DFT results

| Formula | Symmetry | Case | expt. | Method | Remark | Result |
|---|---|---|---|---|---|---|
| Cu1 La2 Li1 O2 S2 | P4̄m2, #115 | ε_biax = +1.6% in the (100) plane | - | AM05 | - | theoretical lowest direct bandgap 1.948 eV |
| Ga1 La1 Y1 Zn1 | F4̄3m, #216 | - | - | r2SCAN+D3(BJ) | - | formation enthalpy -0.5 eV/atom |
| Ag3Al2GaO6 | C2/m | - | - | r2SCAN | - | highest Γ-point phonon frequency of the simulation cell 698.0 1/cm; mixing energy relative to AgAlO₂ and AgGaO₂ in the R3̄m structure 4.311 meV/atom |
| WTa2V3C3 | P3m1 | - | - | PBEsol | without LO-TO splitting | highest Γ-point phonon frequency 685 1/cm |
| MnPd2In | Fm-3m | +1.5% biaxial strain in the (001) plane | unstrained MnPd2In (Fm-3m): ordered moment 4.3 μB (for Mn, by neutron diffraction) | LDA | - | mean density of states in a window of roughly ±0.2 eV centred on EF 0.530 states/eV per atom; average electron speed at the Fermi level 5.958 10⁵ m/s; spin polarization around the Fermi energy -29.40 %; maximum site-projected spin moment 3.664 μ_B; strain energy per atom 0.863 meV/atom; avg. in-plane stress (+ = tension) 0.416 GPa |
| AgBrCl | P21/m | +2% uniaxial strain along [010] | - | HSE06+D3(BJ) | without LO-TO splitting | highest Γ-point phonon frequency 239 1/cm |
| chromium monophosphide | Cmcm, #63 | - | - | HSE06 | - | theoretical Eg 0.0 eV |
| Al3 Cu1 Ni1 Rh1 | Amm2, #38 | - | - | HSE06 | - | formation enthalpy -0.6 eV/atom |